Simulation summary

[LDA] wurtzite BP [P63mc], -0.5% biaxial strain in the (0001) plane: hole mass (harmonic mean over directions) = 0.376 m_e, energy relative to the unstrained cell = 0.874 meV/atom, mean in-plane stress, positive in tension = -2.492 GPa
[PW91] K3MoBr6 [Fm-3m, no. 225]: net magnetic moment = 0.30 μB per atom
[MACE-MPA-0+D3(BJ) (machine-learned potential)] AgO4I [I-42m, no. 121] (remark: without LO-TO splitting): highest zone-center phonon frequency = 746 cm⁻¹
[r²SCAN] La3MnO6 [Cmc21, no. 36]: net magnetic moment = 0.40 μB per atom
[GGA-PBE] LaY2LuO6 [P3m1, no. 156], +4.5% uniaxial strain along [0001]: lattice constant a = 3.678 Å, lattice constant c = 12.39 Å, density = 6.723 g/cm³, mean distance to the nearest neighbour = 2.300 Å, shortest distance from La to its first shell of neighbours = 2.282 Å, longest distance from La to its first shell of neighbours = 2.682 Å
[GGA-PBE] InSbTe4 [Cmmm]: formation energy = 0.12 eV per atom
[GGA-PBEsol] MnCoPtNi [Pmm2], +0.5% biaxial strain in the (100) plane: calculated band gap = 0.00 eV
[r2SCAN+D3(BJ)] cubic strontium titanate: volume = 11.8 Å³ per atom [experiment: volume = 11.91 Å³/atom (diffraction)]